Simulation summary

K2P3 (Fddd), neutral P monovacancy (site 1 of 2), 40-site supercell
functional: GW (G₀W₀@r2SCAN)
remark: doubtful
calculated width of the largest electronic gap close to E_F: 1.457 eV

Ag3VSe4 (Pmn21)
functional: OFR2
calculated width of the largest electronic gap close to E_F: 0.496 eV
calculated energy gap between occupied and unoccupied states: 0.496 eV

La2Se3 (R-3c)
functional: HSE
calculated width of the largest electronic gap close to E_F: 3.160 eV
calculated energy gap between occupied and unoccupied states: 3.160 eV
observed: La2Se3 (I-43d): band gap = 2.3 eV

Na4AgI5 (R-3m), neutral I monovacancy (site 2 of 3), 30-site supercell
functional: HSE
calculated width of the largest electronic gap close to E_F: 2.393 eV
calculated energy gap between occupied and unoccupied states: 0.300 eV
total magnetic moment per cell: 1 μB
largest local magnetic moment (spin contribution): 0.022 μB

Mg3CdZn2Se6 (Cm)
functional: HSE
calculated width of the largest electronic gap close to E_F: 2.541 eV
calculated energy gap between occupied and unoccupied states: 2.541 eV

4H-SiC, Ag at the Si position (site 1 of 2), site fraction 1/16
functional: DFT-LDA
remark: doubtful
calculated width of the largest electronic gap close to E_F: 0.867 eV
observed: undoped SiC (4H, P63mc): band gap = 3.25 eV (indirect)

CsAuI4O12 (C2), N at the O position (site 3 of 6), with 8.33% nitrogen
functional: HSE
calculated width of the largest electronic gap close to E_F: 2.893 eV
calculated energy gap between occupied and unoccupied states: 2.893 eV
total magnetic moment per cell: 1 μB
largest local magnetic moment (spin contribution): 0.739 μB
observed: undoped CsAuI4O12 (C2): band gap = 2.6 eV

Rb2ZnPo2 (Ibam), B at the Zn position, site fraction 1/6
functional: DD-r2SCANH
calculated width of the largest electronic gap close to E_F: 1.548 eV
calculated energy gap between occupied and unoccupied states: 0.672 eV
total magnetic moment per cell: 1 μB
largest local magnetic moment (spin contribution): 0.225 μB

zincblende AlAs
functional: mBJ
calculated width of the largest electronic gap close to E_F: 2.184 eV
calculated energy gap between occupied and unoccupied states: 2.184 eV
observed: band gap = 2.15 eV (300 K)

ordered CuTe0.5Se1.5 (Cc), As at the Se position (site 2 of 3), site fraction 1/18
functional: HSE
calculated width of the largest electronic gap close to E_F: 0.918 eV
calculated energy gap between occupied and unoccupied states: 0.000 eV

β-SO3, Pt at the S position, with 12.5% platinum
functional: r2SCAN0
calculated width of the largest electronic gap close to E_F: 3.196 eV
calculated energy gap between occupied and unoccupied states: 3.196 eV
total magnetic moment per cell: 2 μB
largest local magnetic moment (spin contribution): 0.661 μB

AgInGeS4 (I-4), Hg at the In position, site fraction 1/5
functional: N12
calculated width of the largest electronic gap close to E_F: 1.697 eV
calculated energy gap between occupied and unoccupied states: 0.000 eV

AgIn4AlTe8 (P-42m), I at the Te position (next to 1 Al and 2 In), with 12.5% iodine
functional: HSE
calculated width of the largest electronic gap close to E_F: 0.597 eV
calculated energy gap between occupied and unoccupied states: 0.000 eV

wolframite-type ScTaO4, Pt at the Sc position, with 25% platinum
functional: GGA-PBEsol
remark: doubtful
calculated width of the largest electronic gap close to E_F: 1.209 eV

Sc2Zn2O5 (R3m), Hf substituting for Sc (5-fold site), 1 in 8
functional: HSE
calculated width of the largest electronic gap close to E_F: 3.895 eV
calculated energy gap between occupied and unoccupied states: 0.000 eV

stannite Cu2CdSnS4 (I-42m), Ge at the Cd position, site fraction 1/4
functional: PBE0
calculated width of the largest electronic gap close to E_F: 1.435 eV
calculated energy gap between occupied and unoccupied states: 1.435 eV
observed: undoped Cu2CdSnS4 (stannite, I-42m): band gap = 1.29 eV (direct)

SrTeO3 (P21/c), Se substituting for Te, 1 in 8
functional: DD-r2SCANH
calculated width of the largest electronic gap close to E_F: 6.505 eV
calculated energy gap between occupied and unoccupied states: 6.505 eV

Ca2Nb2O7 (Fd-3m), Lu at the Nb position, site fraction 1/8
functional: DSH
calculated width of the largest electronic gap close to E_F: 2.657 eV
total magnetic moment per cell: 2 μB
largest local magnetic moment (spin contribution): 0.489 μB
observed: undoped Ca2Nb2O7 (phase not stated): band gap = 4.3 eV (powder)

inverse spinel MgIn2O4 (Imma), Cu at the Mg position, site fraction 1/4
functional: HSE
remark: doubtful: the result may owe much to the strain of another method's geometry
calculated width of the largest electronic gap close to E_F: 1.872 eV
calculated energy gap between occupied and unoccupied states: 1.872 eV

Zn3SSe2 (Cm), Te substituting for Se (site 1 of 4), 1 in 12
functional: GGA-PBEsol
calculated width of the largest electronic gap close to E_F: 1.279 eV
calculated energy gap between occupied and unoccupied states: 1.279 eV

AgF (P63/mmc), neutral F monovacancy, 36-site supercell
functional: HSE
calculated width of the largest electronic gap close to E_F: 1.075 eV
calculated energy gap between occupied and unoccupied states: 0.000 eV
observed: undoped AgF (Fm-3m): band gap = 2.8 eV (4.8 K)

GeSi2C3 (Cm), neutral C monovacancy (site 3 of 3), 54-site supercell
functional: GFN1-xTB (tight binding)
remark: doubtful
calculated width of the largest electronic gap close to E_F: 0.581 eV

Mg2Pb2SnS5 (R3m)
functional: r²SCAN
calculated width of the largest electronic gap close to E_F: 0.544 eV
calculated energy gap between occupied and unoccupied states: 0.544 eV

ordered Mg0.5Zn0.5S (P-4m2), Sb at the S position, site fraction 1/16
functional: r²SCAN
calculated width of the largest electronic gap close to E_F: 1.330 eV
calculated energy gap between occupied and unoccupied states: 0.772 eV

ordered CdSe0.75Te0.25 (Amm2)
functional: r²SCAN
calculated width of the largest electronic gap close to E_F: 0.739 eV
calculated energy gap between occupied and unoccupied states: 0.739 eV

beta-BiTaO4, Ni at the Bi position (site 2 of 2), with 25% nickel
functional: HSE
calculated width of the largest electronic gap close to E_F: 2.458 eV
calculated energy gap between occupied and unoccupied states: 2.458 eV
total magnetic moment per cell: 1 μB
largest local magnetic moment (spin contribution): 0.902 μB
observed: undoped BiTaO4 (P-1): band gap = 3.06 eV (powder, UV-vis diffuse reflectance)

Ag2GeS2Te (Imm2), Cd at the Ag position, with 10% cadmium
functional: HSE
calculated width of the largest electronic gap close to E_F: 0.761 eV
calculated energy gap between occupied and unoccupied states: 0.000 eV

Cs2Cu2ZrTe4 (C222), Lu substituting for Zr, 1 in 4
functional: BEEF-vdW
calculated width of the largest electronic gap close to E_F: 1.472 eV
calculated energy gap between occupied and unoccupied states: 0.000 eV

Zn2SiO4-V (Imma), Ag substituting for Zn (site 2 of 3), 1 in 8
functional: r²SCAN
remark: doubtful
calculated width of the largest electronic gap close to E_F: 1.721 eV
observed: undoped Zn2SiO4 (willemite, R-3): band gap = 5.4 eV

α-Mg2C3
functional: HSE
calculated width of the largest electronic gap close to E_F: 2.447 eV
calculated energy gap between occupied and unoccupied states: 2.447 eV

KCdCO3F (P-6c2)
functional: M08-SO
calculated width of the largest electronic gap close to E_F: 7.778 eV
calculated energy gap between occupied and unoccupied states: 7.778 eV
observed: KCdCO3F (P-6m2): optical gap = 5.46 eV (powder, UV-vis diffuse reflectance)

Rb2CdGe (Cmcm)
functional: M05
calculated width of the largest electronic gap close to E_F: 1.496 eV
calculated energy gap between occupied and unoccupied states: 1.496 eV